Calculated properties

Within PBE, cubic TiCaO₃ [Pm3̄m] (initial space group Cmmm) is found to have a volume of 11.7 Å^3/atom. In experiments on TiCaO3 (Pnma), the volume is 11.17 Å³/atom (diffraction).

ScMgSe₂I [I4̄m2] was studied in PBEsol, where its volume equals 28.9 Å^3/atom.

Sr2ZrO4 [Pbam] (-0.5% biaxial strain in the (010) plane) was studied in rigid-ion Morse (force field), where its volume equals 15.4 Å^3/atom.

hexagonal GaN (ε_[11̄00] = -1%, uniaxial) was studied in PET-OMat-S (machine-learned potential), where its E_strain equals 1.120 meV/atom and its tension-positive uniaxial stress equals -3.014 GPa.

Within revTPSS, Hf2TiN3 [P2/m] is found to have an electronic DOS in a window of about ±0.4 eV centered on the Fermi energy of 0.359 states/eV per atom.

SrNi2As2 [I4/mmm] was studied in PBE, where its density ρ equals 6.459 g/cc, its average nearest-neighbor distance equals 2.564 Å and its unit-cell parameter a equals 4.174 Å. When it is measured, a = 4.137, c = 10.188 Å (ThCr2Si2-type tetragonal, single crystal, 124 K, single-crystal x-ray diffraction).

Within PBE, Fe₂Sr₂OS₂F₂ [I4/mmm] (ferromagnetic (101) sheets with alternating magnetization) is found to have a net magnetic moment μ of 0.00 Bohr magnetons per atom.

3C-SiC ((001) in-plane biaxial strain of +4.5%, no out-of-plane cell relaxation) was studied in PET-OMat-S (machine-learned potential), where its E_strain equals 59.82 meV/atom and its mean biaxial stress (tension positive) equals 18.54 GPa.

RbCaBr2I [Pmma] was studied in MACE-MPA-0 (machine-learned potential), where its formation energy per atom equals -1.96 eV atom⁻¹.

Within GW (G0W0@PBE), MgF₂ [P3₁21] is found to have a calculated band gap of 11.23 eV. Experiment gives MgF2 (P42/mnm) a band gap of 12.0 eV.

Within r2SCAN, a 2D slab of ordered SnSe₀.₅Te₀.₅ (+1% equibiaxial in-plane strain) (remark: doubtful: the k-points may have missed a band edge, or a crossing of bands) is found to have a conduction band minimum below the vacuum level of 3.37 eV.

FeB-type TiSi [Pnma] ((001) biaxial strain, ε = +1.2%) was studied in r2SCAN, where its first-shell Ti bond distance (max.) equals 2.765 Å and its out-of-plane strain ε_⊥ for the (001) orientation equals -0.587 %.

3R-NbSe₂ ((0001) biaxial strain, ε = -3%) was studied in AM05, where its electronic DOS in a window of about ±0.2 eV centered on the Fermi energy equals 0.808 states/eV per atom and its mean Fermi speed equals 2.686 10⁵ m/s.

cubic perovskite CdCsF₃ ((111) biaxial strain, ε = +2%) was studied in PBEsol, where its volume equals 18.0 Å^3/atom.

Within r2SCAN, PtGeSeTe [P4/mmm] is found to have a unit-cell parameter a of 3.905 Å, a c of 5.591 Å, a density ρ of 9.236 g/cc and an average nearest-neighbor distance of 2.761 Å.

Within r2SCAN, Zr4Nb3N7 [C2/m] is found to have an electronic DOS in a window of about ±0.4 eV centered on the Fermi energy of 0.307 states/eV per atom.

Within PBE, Sc2TiSiO7 [Cm] (-3.6% biaxial strain in the (001) plane) is found to have a unit-cell parameter a of 6.233 Å, a unit cell dimension b of 8.456 Å, a c of 5.167 Å, a density ρ of 3.447 g/cc, an average nearest-neighbor distance of 1.778 Å and a shortest bond length from O to its first coordination sphere of 1.618 Å.

Pt2Ni2SiGe3 [Pm] (+3.6% uniaxial strain along [010]) was studied in RPBE, where its electronic DOS in a window of about ±0.2 eV centered on the Fermi energy equals 0.338 states/eV per atom.

Zn₂MnLa [P4/mmm] (ferromagnetic (001) sheets with alternating magnetization) was studied in PW91, where its net magnetic moment μ equals 0.00 Bohr magnetons per atom.

Within PBE, SnPF [P3m1] is found to have a calculated E_g (direct) of 0.923 eV.

TiSiO₄ [Cmmm] was studied in SCAN, where its transverse sound velocity v_t of the polycrystalline aggregate equals 5.942 km s⁻¹ and its θ_D^el equals 942.9 K.

Within r2SCAN+D3(BJ), NaHZr2O5 [Cm] (on the lattice of NaHTi2O5) is found to have an average nearest-neighbor distance of 1.742 Å and an average distance from the Zr site to its 4 nearest neighbors of 1.961 Å.

Within PBE, ZnB₂ZrO₆ [R3̄] is found to have a formation energy per atom of -2.51 eV atom⁻¹.

Cs2NaAlCl6 [Fm-3m] was studied in PBE+D3(BJ), where its volume equals 27.0 Å^3/atom.

ordered Zr₀.₇₅Ti₀.₂₅Se₂ [Amm2] was studied in HSE06+D3(BJ)-ATM, where its calculated band gap equals 1.29 eV.

Within PET-OMAD-S (machine-learned potential), MoWTaN₃ [P6̄m2] is found to have a volume of 10.2 Å^3/atom.

Within PET-MAD-S 1.6 (machine-learned potential), PdPtTe₄ [P2/m] ((001) biaxial strain, ε = +2%) is found to have an E_strain of 3.910 meV/atom and a mean biaxial stress (tension positive) of 1.225 GPa.

A 2D slab of ordered In₀.₅Ga₀.₅S (constrained to the InGaSe₂ lattice) was studied in LDA (remark: doubtful), where its ionization potential equals 6.39 eV.

WGeO₄ [P4/mmm] was studied in rev-vdW-DF2, where its electronic DOS in a window of about ±0.2 eV centered on the Fermi energy equals 0.535 states/eV per atom.

Within LDA, Ba2TiSi2O8 [P4bm] (-0.75% biaxial strain in the (100) plane) is found to have a calculated band gap of 4.07 eV.

AlScGa₄N₆ [Cm] (ε_[001] = -1.2%, uniaxial) was studied in r2SCAN+D3(BJ)-ATM (remark: doubtful), where its harmonic average of the effective mass of holes over crystal directions equals 0.783 m_0.

CuAlCr2Te6 [R3] was studied in MACE-MPA-0 (machine-learned potential), where its volume equals 25.4 Å^3/atom.